Simulation summary

According to r2SCAN, Mo2Ti3S2 (space group Imm2) has a mean atomic volume of 15 A^3/atom. At the r2SCAN level, AgBiCd2Se4 (space group P3m1) shows a mean atomic volume of 29 A^3/atom. According to vdW-DF3-opt2, BeLaO (space group Cmcm) has a mean atomic volume of 15 A^3/atom. According to r2SCAN, Cr2MnNiO6 (space group R3) has a mean atomic volume of 9 A^3/atom. According to r2SCAN+rVV10, RhAlTe (space group P-3m1) (without spin polarization) has a mean atomic volume of 22 A^3/atom. At the PBE level, KBiO3 (space group R-3) shows a mean atomic volume of 18 A^3/atom. At the r2SCAN level, Dy4Se7 (space group P-4m2) shows a mean atomic volume of 24 A^3/atom. At the r2SCAN+rVV10 level, YRbCl3 (space group P6_3/mmc) shows a mean atomic volume of 29 A^3/atom. According to PBE, AgInTe2 (space group I-42d) has a mean atomic volume of 35 A^3/atom. Experimentally, it has a volume of 33.02 Å³/atom (diffraction). According to r2SCAN+U, CoHg4I10 (space group I-4) has a mean atomic volume of 62 A^3/atom. At the PBE level, InHf3H (space group Pm-3m) shows a mean atomic volume of 18 A^3/atom. At the r2SCAN level, Ni2U3P2 (space group C2/m) shows a mean atomic volume of 21 A^3/atom. According to PBE, Al2PdEr (space group Cmcm) has a mean atomic volume of 19 A^3/atom. At the r2SCAN level, Re2TiEr2Si3 (space group Cmcm) shows a mean atomic volume of 17 A^3/atom. According to r2SCAN+rVV10, red bronze KMo3O9 (space group C2/m) has a mean atomic volume of 13 A^3/atom. Experimentally, it has a volume of 13.59 Å³/atom (diffraction). According to PBE, V3B2O8 (space group R3m) has a mean atomic volume of 8 A^3/atom. According to r2SCAN+rVV10, Ni3Rb2Se4 (space group Fddd) has a mean atomic volume of 24 A^3/atom. At the r2SCAN level, SnAu2Gd2 (space group P4/mbm) shows a mean atomic volume of 24 A^3/atom. According to r2SCAN, Tc2ThO6 (space group P-31m) has a mean atomic volume of 13 A^3/atom. According to PBE, Nb9C8S2 (space group P-6m2) has a mean atomic volume of 13 A^3/atom. At the r2SCAN level, Hg2CuTlTe4 (space group I-42m) shows a mean atomic volume of 33 A^3/atom. According to r2SCAN, CoMnNa2P2 (space group P4/nmm) has a mean atomic volume of 17 A^3/atom. According to HSE06, orthorhombic beryllium silicon nitride (space group Pna2_1) has a mean atomic volume of 8 A^3/atom. Experimentally, it has a volume of 8.36 Å³/atom (diffraction). According to r2SCAN, AuCu3-type In3Y (without spin polarization) has a mean atomic volume of 25 A^3/atom. As measured, In3Y (Pm-3m) has a volume of 24.33 Å³/atom (diffraction). According to r2SCAN, Nb2BaRbS6 (space group P-3m1) has a mean atomic volume of 25 A^3/atom. According to r2SCAN+rVV10, Cu2BaP4 (space group I4/mmm) has a mean atomic volume of 19 A^3/atom. According to PBE, Ir3ScB2 (space group P-62m) has a mean atomic volume of 13 A^3/atom. At the r2SCAN level, Ti7W (space group P-1) shows a mean atomic volume of 17 A^3/atom. At the PBE level, Os2TaB (space group Cmcm) shows a mean atomic volume of 13 A^3/atom. According to r2SCAN, PbMgCdO4 (space group Cmc21) has a mean atomic volume of 12 A^3/atom. According to PBE, NaOH (space group Fddd) has a mean atomic volume of 12 A^3/atom. When NaOH (P21/m) is measured, the volume is 10.98 Å³/atom (diffraction). According to r2SCAN, Ni5O6 (space group C2/m) has a mean atomic volume of 9 A^3/atom.